Computed values

Mg6SSe5 (P3m1, no. 156) by GGA-PBEsol → density 3.105 g/cm³, mean distance to the nearest neighbour 2.535 Å, lattice constant a 4.187 Å, lattice constant c 20.18 Å, mean distance from the Mg site to its 4 nearest neighbours 2.551 Å
Mg3Zn5O8 (Pm), +2% biaxial strain in the (001) plane by GGA-PBE → lattice constant a 5.694 Å, lattice constant b 6.711 Å, lattice constant c 5.446 Å, density 4.211 g/cm³, mean distance to the nearest neighbour 1.982 Å, shortest distance from Mg to its first shell of neighbours 1.976 Å
MoAg (Cmmm, no. 65), +2% biaxial strain parallel to (100) by GGA-PBE → volume 16.6 Å³/atom
LiAlCl4, freestanding sheet by GGA-PBEsol → calculated band gap 4.52 eV
Y2AsPSe8 (I-4m2) by vdW-DF-cx (remark: doubtful) → density of states within about 0.4 eV of the Fermi level 0.348 states/eV per atom
Ni3Sn4 (C2/m, no. 12) by GGA-PBE → volume 18.4 Å³/atom; vs experimental value: volume = 17.86 Å³/atom (diffraction)
Ga4SeS3 (P3m1), +0.8% biaxial strain in the (0001) plane by PBE+D3(BJ) → volume 22.7 Å³/atom
NiIr (R-3m, no. 166), with the lattice vectors of NiCu by GGA-PBEsol → calculated band gap 0.00 eV
monoclinic GaAlO3, -3% biaxial strain parallel to (001) by GGA-PBEsol → volume 9.7 Å³/atom
ZrVCN (P4/mmm, no. 123) by r²SCAN (remark: doubtful) → density of states within about 0.2 eV of the Fermi level 0.646 states/eV per atom, mean Fermi velocity 4.217 10⁵ m/s
TiO2 (P42/nmc) by GW (G0W0@PBE) → calculated band gap 3.83 eV; vs experimental value: TiO2 (phase not stated): band gap = 3.05 eV (at T above 800 K)
As (Pm-3m, no. 221) by optB88-vdW (remark: doubtful: the k-mesh, or the interpolation on it, may be too coarse) → bulk modulus 70 GPa; vs experimental value: As (R-3m): bulk modulus = 41.2 GPa (single crystal, single-crystal X-ray diffraction in helium at room temperature)
ScGaN2 (P4/mmm, no. 123), +1.5% biaxial strain parallel to (001) by GGA-PBE → energy relative to the unstrained cell 4.898 meV/atom, mean in-plane stress, positive in tension 4.643 GPa
AlB5N6 (P-62m, no. 189), +3% strain along [1-100], no Poisson relaxation by r²SCAN+D3(BJ) (remark: doubtful) → mean electron mass 0.75 m_e
MgTb4Ni (F-43m, no. 216) by GGA-PBE → volume 26.5 Å³/atom
MgFe2O4 (I41/amd), -2.4% uniaxial strain along [100] by PBEsol+U → net moment 0.00 μB/atom; vs experimental value: unstrained MgFe2O4 (spinel, Fd-3m): saturation moment per atom = 0.157 μB (extrapolated to 0 K)
PbSnSe2 (R-3m, no. 166), uniaxial strain ∥ [11-20]: +3.6% by r²SCAN+rVV10 → volume 28.2 Å³/atom
Ta2Ag (P-3m1, no. 164) by EAM (force field) (remark: doubtful: it relaxed to a cell whose proportions differ from the given one's by over 8%) → lowest optical phonon at the zone centre (negative if imaginary) 78.51 cm⁻¹
Ge3SiO8 (P2/m, no. 10) by GGA-PBE (remark: doubtful: it includes the strain energy of another functional's geometry) → energy of formation -1.73 eV/atom
In3Al3Sb3PAs2 (Cm) by GGA-PBEsol → volume 27.9 Å³/atom
In2Ga2AlAs5 (R3m, no. 160), +1% biaxial strain parallel to (0001) by PET-MAD-S 1.6 (machine-learned potential) → energy relative to the unstrained cell 1.858 meV/atom, mean in-plane stress, positive in tension 1.229 GPa
InLi3O2 (R-3m, no. 166) by GGA-PBE → hole mass (harmonic mean over directions) 1.463 m_e
Na2GeO3 (Cmc21, no. 36) by GGA-PBEsol → volume 14.0 Å³/atom; vs experimental value: volume = 13.83 Å³/atom (diffraction)
Au2P3 (C2/m, no. 12), uniaxial strain ∥ [001]: +1.5% by r²SCAN → energy relative to the unstrained cell 0.905 meV/atom, uniaxial stress, positive in tension 1.034 GPa